First-principles data

## Sb2Se2Te [R-3m], +4.5% shear strain between [11-20] and [0001]
PBEsol+D3(BJ) results
remark: without LO-TO splitting
highest optical phonon frequency at Γ: 199 cm⁻¹

## V2WC2 [R-3m]
DFT-r2SCAN results
remark: without LO-TO splitting
highest optical phonon frequency at Γ: 628 cm⁻¹

## AgBa2LiAs2 [P-6m2]
DFT-PBEsol results
remark: without LO-TO splitting
highest optical phonon frequency at Γ: 347 cm⁻¹

## L10 PtV, -1% biaxial strain in the (001) plane
WC results
remark: without LO-TO splitting
highest optical phonon frequency at Γ: 227 cm⁻¹

## AgAu3 [Pmm2], at 1.5 GPa
DFT-PBEsol results
remark: without LO-TO splitting
highest optical phonon frequency at Γ: 164 cm⁻¹

## SnSiGe2 [P3m1], +3% uniaxial strain along [1-100]
GFN1-xTB (tight binding) results
remark: without LO-TO splitting
highest optical phonon frequency at Γ: 344 cm⁻¹

## LiAuRb2Se2 [C2/m]
DFT-r2SCAN results
remark: without LO-TO splitting
highest optical phonon frequency at Γ: 537 cm⁻¹

## LuIn3GaN5 [R3m]
DFT-PBEsol results
remark: without LO-TO splitting
highest optical phonon frequency at Γ: 654 cm⁻¹

## Sr2PtO4 [Cmmm], on the lattice of Ca2PtO4
DFT-r2SCAN results
remark: without LO-TO splitting
highest optical phonon frequency at Γ: 579 cm⁻¹

## Hf3BN2 [Immm], -0.75% biaxial strain in the (001) plane
DFT-PBEsol results
remark: without LO-TO splitting
highest optical phonon frequency at Γ: 674 cm⁻¹

## NbZrCN [R3m]
DFT-r2SCAN results
remark: without LO-TO splitting
highest optical phonon frequency at Γ: 622 cm⁻¹

## RhSn2 [Fm-3m]
rev-vdW-DF2 results
remark: without LO-TO splitting
highest optical phonon frequency at Γ: 142 cm⁻¹

## AuBa2As [R-3m]
DFT-PBEsol results
remark: without LO-TO splitting
highest optical phonon frequency at Γ: 122 cm⁻¹

## CdRb2O2 [Ibam], on the lattice of Rb2ZnO2
DFT-r2SCAN results
remark: without LO-TO splitting
highest optical phonon frequency at Γ: 494 cm⁻¹

## Au2VNb [P4/mmm], -0.75% biaxial strain in the (110) plane
DFT-HSE06 results
remark: without LO-TO splitting
highest optical phonon frequency at Γ: 204 cm⁻¹

## GaAlSe5 [I-4]
DFT-r2SCAN results
remark: without LO-TO splitting
highest optical phonon frequency at Γ: 384 cm⁻¹

## Be2HgZnSe4 [Cm]
DFT-PBEsol results
remark: without LO-TO splitting
highest optical phonon frequency at Γ: 511 cm⁻¹

## CaAg4P2 [R-3m]
DFT-r2SCAN results
remark: without LO-TO splitting
highest optical phonon frequency at Γ: 223 cm⁻¹

## CuZrSi2 [P4/nmm]
DFT-PBEsol results
remark: without LO-TO splitting
highest optical phonon frequency at Γ: 365 cm⁻¹

## In2Ir2YMg [P-3m1]
DFT-HSE06 results
remark: without LO-TO splitting
highest optical phonon frequency at Γ: 257 cm⁻¹

## Pb2TaCGe2 [I-4m2]
DFT-PBEsol results
remark: without LO-TO splitting
highest optical phonon frequency at Γ: 515 cm⁻¹

## Al2GaSb3 [Imm2]
DFT-r2SCAN results
remark: without LO-TO splitting
highest optical phonon frequency at Γ: 316 cm⁻¹

## CrMoNi8 [P4/m]
PET-OMat-S (machine-learned potential) results
remark: without LO-TO splitting
highest optical phonon frequency at Γ: 275 cm⁻¹

## MgAg2Al2 [C2/m], at 4.5 GPa
DFT-r2SCAN results
remark: without LO-TO splitting
highest optical phonon frequency at Γ: 364 cm⁻¹

## Hg3ZnSe4 [I-42m]
Stillinger-Weber (force field) results
remark: without LO-TO splitting
highest optical phonon frequency at Γ: 294 cm⁻¹

## HfSn2S3Se3 [P3m1]
optB88-vdW results
remark: without LO-TO splitting
highest optical phonon frequency at Γ: 314 cm⁻¹

## ordered Ba0.8Ca0.2Te [I4/mmm], +2.4% biaxial strain in the (110) plane, other dimensions held
DFT-HSE06 results
remark: without LO-TO splitting
highest optical phonon frequency at Γ: 151 cm⁻¹

## TeO2 (tellurium dioxide) [Fdd2]
DFT-PBEsol results
remark: doubtful: it relaxed to a cell whose proportions differ from the given one's by over 8%; without LO-TO splitting
highest optical phonon frequency at Γ: 702 cm⁻¹
measured: TeO2 (P43212): highest zone-centre phonon = 786 cm⁻¹ (single crystal, 85 K, Raman scattering)

## MgYScHfO6 [R3], -2.4% biaxial strain in the (0001) plane
DFT-PBEsol results
remark: without LO-TO splitting
highest optical phonon frequency at Γ: 686 cm⁻¹

## SnO2 (stannic oxide) [Ibam]
DFT-PBEsol results
remark: without LO-TO splitting
highest optical phonon frequency at Γ: 847 cm⁻¹
measured: SnO2 (P42/mnm): highest zone-centre phonon = 781 cm⁻¹ (Raman)

## LaNiSb [P63/mmc]
DFT-HSE06 results
remark: without LO-TO splitting
highest optical phonon frequency at Γ: 203 cm⁻¹

## ScGe2TaO8 [I-4m2]
DFT-PBEsol results
remark: without LO-TO splitting
highest optical phonon frequency at Γ: 911 cm⁻¹